{"compound": "Ti5Ga4 (10-10)", "space_group": "P63/mcm", "method": "r2SCAN meta-GGA", "adsorption energy of H by r2SCAN [eV]": -1.25, "adsorption energy of N by r2SCAN [eV]": -3.21, "adsorption energy of H less that of N by r2SCAN [eV]": 1.97}
{"compound": "Ag4(SO4)Te", "space_group": "P213", "method": "derived from HSE06, and from the study of doping limits (r²SCAN, against HSE06's band edges)", "span between the two doping limits [eV]": 1.48}
{"compound": "rock-salt MgS", "space_group": "Fm-3m", "method": "a hybrid's calculation of manganese's light (HSE06 ΔSCF on r²SCAN+U's structure, scaled to measurement)", "energy of Mn²⁺'s emission [eV]": 1.844}
{"compound": "GaAlSb2", "space_group": "P-4m2", "system": "phosphorus at an interstitial site", "method": "r²SCAN+rVV10, against HSE06's band edges", "defect's donor level, below the conduction-band bottom [eV]": 0.97}
{"compound": "CaPd2Ag", "space_group": "I4/mmm", "system": "(114) surface", "method": "DFT (PBEsol)", "work function [eV]": 3.6}
{"compound": "C6O3N6", "space_group": "P63/m", "method": "evGW0", "calculated band gap [eV]": 5.4}
{"compound": "AsTeSe2", "space_group": "P1", "method": "vdW-DF-cx", "net moment [μB per atom]": 0.0}
{"compound": "InTe3 (010)", "space_group": "Cmcm", "method": "r²SCAN+rVV10", "work function [eV]": 4.9}
{"compound": "L12 NbRh3", "method": "r2SCAN meta-GGA", "density [g/cm³]": 11.53, "energy above competing phases [meV/atom]": 7, "cohesive energy [eV/atom]": 6.24, "states at Fermi level [per eV per atom]": 0.50}
{"compound": "MgZn4O5", "space_group": "P3m1", "experiment": "Zn0.8Mg0.2O (alloy, Fm-3m): smallest direct gap 4.73 eV (film, abstract says band gap)", "method": "HSE06 hybrid DFT", "calculated least direct gap [eV]": 2.73}
{"compound": "Ba3SnO5", "space_group": "I4/mcm", "method": "HSE06 hybrid DFT", "calculated least direct gap [eV]": 2.90, "calculated band gap with spin-orbit coupling [eV]": 2.88}
{"compound": "SrMgPd", "space_group": "Pnma", "method": "r2SCAN meta-GGA", "shear modulus [GPa]": 21, "Young's modulus [GPa]": 54}
{"compound": "CoCu (0001)", "space_group": "R-3m", "method": "r2SCAN meta-GGA", "surface energy [J/m²]": 2.0}
{"compound": "LiGa(CO3)2", "space_group": "R-3", "method": "r²SCAN+rVV10", "net moment [μB per atom]": 0.0}
{"compound": "La2Ag5Al5", "space_group": "Pmmm", "method": "DFT (PBEsol)", "net moment [μB per atom]": 0.0}
{"compound": "Ag8Ge4TeSe4S7", "space_group": "P1", "method": "r²SCANh", "calculated band gap [eV]": 1.3}
{"compound": "Pt8Ge", "space_group": "I4/mmm", "method": "r2SCAN meta-GGA", "shear modulus [GPa]": 48, "Young's modulus [GPa]": 135}
{"compound": "GaAl7P8 (110)", "space_group": "F-43m", "method": "r²SCAN+rVV10", "semilocal electron affinity [eV]": 4.06, "semilocal ionisation energy [eV]": 5.92}
{"compound": "GaAl2As3 (010)", "space_group": "Cc", "method": "r2SCAN meta-GGA", "surface energy [J/m²]": 0.8}
{"compound": "AgCdInS3", "space_group": "C2221", "method": "r²SCAN+rVV10", "net moment [μB per atom]": 0.0}
{"compound": "Ba3In4Bi4 (121)", "space_group": "Immm", "method": "RPBE", "adsorption energy of whole CO2 in RPBE [eV]": -0.22}
{"compound": "Ba2HfTiO6 (001)", "space_group": "P4mm", "method": "r2SCAN meta-GGA", "remark": "may be polar", "surface energy [J/m²]": 1.3}
{"compound": "Hf3Ir", "space_group": "I-42m", "system": "compare: mixture", "method": "DFT-LDA", "volume in LDA [Å³ per atom]": 19.02, "formation energy in LDA [eV per atom]": -0.538, "largest moment on an atom in LDA [μB]": 0.00}
{"compound": "double perovskite LiBa2ReO6", "method": "r²SCAN+rVV10", "net moment [μB per atom]": 0.0}